Within r²SCAN, Cd5ZnSeS3Te2 (Cm) (-3% biaxial strain parallel to (010)) (remark: without LO-TO splitting) is found to have a highest optical phonon frequency at Γ of 303 cm-1.
BaCo2Si2 (I4/mmm) was studied in GGA-PBEsol (remark: without LO-TO splitting), where its highest optical phonon frequency at Γ equals 407 cm-1.
Within PET-OMat-S (machine-learned potential), ordered Pt2Ge0.5Si0.5 (P4/mmm) (remark: without LO-TO splitting) is found to have a highest optical phonon frequency at Γ of 372 cm-1.
calcium metaborate (Cccm) was studied in GGA-PBEsol (remark: without LO-TO splitting), where its highest optical phonon frequency at Γ equals 1233 cm-1.
HfZrTiS6 (P312) was studied in rVV10 (remark: without LO-TO splitting), where its highest optical phonon frequency at Γ equals 326 cm-1.
Ba2PtGa (R3m) was studied in GGA-PBEsol (remark: without LO-TO splitting), where its highest optical phonon frequency at Γ equals 177 cm-1.
Within MEAM (force field), V5Pd (Cmmm) (-0.75% uniaxial strain along [001]) (remark: doubtful: it relaxed to a cell whose proportions differ from the given one's by over 8%; without LO-TO splitting) is found to have a highest optical phonon frequency at Γ of 288 cm-1.
rutile GeO2 (P42/mnm) was studied in r2SCAN+D3(BJ) (remark: without LO-TO splitting), where its highest optical phonon frequency at Γ equals 864 cm-1. In the lab, GeO2 (P42/mnm) shows a highest zone-centre phonon of 870 cm⁻¹ (rutile, single crystal, nonpolarized backscattering Raman).
Within N12, niobium monoxide (Pm-3m) (+1% strain applied along the [111] axis) (remark: without LO-TO splitting) is found to have a highest optical phonon frequency at Γ of 546 cm-1.
ordered GaSe0.5S0.5 (R3m) (-1% strain applied along the [1-100] axis) was studied in SevenNet-l3i5+D3(BJ) (machine-learned potential) (remark: without LO-TO splitting), where its highest optical phonon frequency at Γ equals 316 cm-1. Experimentally, unstrained GaSe0.5S0.5 (alloy, layered hexagonal, P63/mmc) has a highest zone-centre phonon of 340 cm⁻¹ (Raman spectroscopy).
Within GGA-PBEsol, Ti2ZnPb (P4/mmm) (cell parameters taken from Ti2ZnGa) (remark: without LO-TO splitting) is found to have a highest optical phonon frequency at Γ of 353 cm-1.
Within GGA-PBEsol, Sr2NbO4 (I4/mmm) (remark: without LO-TO splitting) is found to have a highest optical phonon frequency at Γ of 636 cm-1.